Q: What does r2SCAN give for Cd₂BeSTe₂ [P6₃mc, no. 186]?
A: The average electron effective mass is 0.16 m_0.

Task: estimate the BLYP result for ScK₂H₅ [P4/mmm, no. 123] (remark: doubtful).
Answer: average electron effective mass 1.19 m_0

Task: estimate the rVV10 result for SnB₂O₃F₂ [P31m, no. 157].
Answer: volume per atom 10.6 Å³ per atom

Q: What does r2SCAN give for Pt₂MgSi₂ [C2/m, no. 12] (remark: without LO-TO splitting)?
A: The top zone-centre optical mode is 428 1/cm.

Experimentally, MoTe2 (P63/mmc) has a volume of 24.96 Å³/atom (diffraction).
Task: estimate the optPBE-vdW result for MoTe₂ [Pnnm, no. 58].
Answer: volume per atom 24.7 Å³ per atom

Task: estimate the PBEsol result for MoGeO₂ [C2/m, no. 12] (remark: doubtful: it relaxed to a cell whose proportions differ from the given one's by over 8%; without LO-TO splitting).
Answer: top zone-centre optical mode 599 1/cm

Task: estimate the DD-RSH-CAM result for Na₂Cs₂STe [P4mm, no. 99].
Answer: theoretical bandgap 3.63 eV

Task: estimate the HSE06 result for YGe₃ [Cmcm, no. 63] (under biaxial strain of +2.4% in the (010) plane).
Answer: density of states within about 0.2 eV of the Fermi energy 0.287 states/eV per atom, energy relative to the unstrained structure 12.16 meV/atom and ⟨σ_∥⟩ (tension positive) 3.730 GPa

Q: What does r2SCAN give for GaZr₃ [Pm-3n, no. 223]?
A: The density of states within about 0.2 eV of the Fermi energy is 1.033 states/eV per atom, the isotropic shear modulus μ (Hill approximation) is 55.85 GPa, the VRH Young's modulus is 142.3 GPa, the elastic modulus C11 is 196.8 GPa, the elastic modulus C12 is 58.84 GPa and the elastic modulus C44 is 48.48 GPa.

In the lab, unstrained AlPO4 (berlinite, hexagonal, P3121) shows a refractive index of 1.529 (at 589 nm).
Task: estimate the HSE06+BSE result for cristobalite-type AlPO₄ [I-4, no. 82] (under biaxial strain of -2% in the (001) plane).
Answer: binding energy of the first direct exciton 1.529 eV and refractive index at λ = 589 nm from the Bethe–Salpeter equation 1.557

In experiments on GaFe3 (Fm-3m), the ordered moment is 2.18 μB (for Fe, 298 K, site D).
Q: What does LDA give for L12 GaFe₃ [Pm-3m, no. 221]?
A: The density of states within about 0.4 eV of the Fermi energy is 0.819 states/eV per atom, the spin polarization near the Fermi level is -18.70 % and the highest spin moment of any atom is 2.269 Bohr magnetons.

Q: What does PBEsol give for CrGe₂ [P6₂22, no. 180]?
A: The theoretical bandgap is 0.21 eV.

Q: What does WC give for RuWTa [Amm2, no. 38]?
A: The density of states within about 0.2 eV of the Fermi energy is 0.833 states/eV per atom.

Q: What does LDA give for Rh₂CaP₂ [I4/mmm, no. 139]?
A: The volume per atom is 15.0 Å³ per atom.

Task: estimate the LDA (VWN) result for ScCu3AuSn [R3m].
Answer: theoretical bandgap 0.00 eV

Q: What does r2SCAN give for MgZnO2 [P-4m2]?
A: The cell parameter a is 3.230 angstrom, the lattice parameter c is 9.076 angstrom, the theoretical density is 4.269 g/cc, the average nearest-neighbor distance ⟨d_NN⟩ is 1.969 angstrom, the min. Zn–1NN distance is 1.977 angstrom and the distance from zinc to the furthest atom in its first coordination sphere is 1.982 angstrom.

Q: What does N12 give for LiNaTe [P-62m, no. 189]?
A: The average electron effective mass is 0.19 m_0.

Task: estimate the PBEsol result for Sr2CN2I2 [C2/m] (remark: without LO-TO splitting).
Answer: top zone-centre optical mode 2040 1/cm

As measured, LiBO2 (P21/c) has an optical gap of 7.56 eV (vacuum-UV transmission cutoff).
Task: estimate the LDA result for LiBO₂ [C2/c, no. 15].
Answer: theoretical bandgap 5.72 eV

Task: estimate the MACE-MPA-0 (machine-learned potential) result for NiAs-type ScTe [P63/mmc] (-2% biaxial strain in the (11-20) plane).
Answer: volume per atom 25.1 Å³ per atom

Task: estimate the r2SCAN+rVV10 result for Al₃Cu [Pm-3m, no. 221].
Answer: theoretical bandgap 0.00 eV

Q: What does r2SCAN+D3(BJ) give for SnHfS₂Se₂ [Cm, no. 8] (-3% uniaxial strain parallel to [001]) (remark: without LO-TO splitting)?
A: The top zone-centre optical mode is 325 1/cm.

Q: What does DD-r2SCANH give for SnPbBa₂Se₃S [Pm, no. 6]?
A: The theoretical bandgap is 2.13 eV.

Q: What does HSE06 give for rhombohedral BaBiO3 [R-3]?
A: The formation energy from the elements is -1.78 eV per atom.

Q: What does PBEsol give for Sn₄GeTe₅ [I4, no. 79]?
A: The cell parameter a is 9.828 angstrom, the lattice parameter c is 6.254 angstrom, the theoretical density is 6.518 g/cc and the average nearest-neighbor distance ⟨d_NN⟩ is 2.988 angstrom.

Q: What does PBEsol give for Ni₂PdVGe₂ [P4mm, no. 99]?
A: The lowest optical phonon frequency at Γ (imaginary shown as negative) is 97.82 1/cm.

Task: estimate the HISS+SOC result for Al₃Ga₃B₂As₈ [R3m, no. 160] (lattice fixed to that of Ga₃Al₃B₂P₈).
Answer: theoretical bandgap 1.17 eV

Task: estimate the HSE06 result for Ga₂InP₂As [I-4m2, no. 119] (at 1.5 GPa).
Answer: theoretical direct gap E_g,dir 1.719 eV

Task: estimate the LDA result for Sn₅Ge₃Si₂ [R3m, no. 160] (remark: doubtful: it includes the strain energy of another functional's geometry).
Answer: formation energy from the elements 0.14 eV per atom

Task: estimate the PBEsol result for D022 Al₃Ta.
Answer: density of states within about 0.4 eV of the Fermi energy 0.189 states/eV per atom

Task: estimate the HSEsol result for CuCo₃W₂ [R-3m, no. 166].
Answer: spin polarization near the Fermi level -13.33 % and highest spin moment of any atom 2.154 Bohr magnetons

Q: What does r2SCAN give for Al₃Cu₆SrBa₂ [C2/m, no. 12]?
A: The volume per atom is 22.3 Å³ per atom.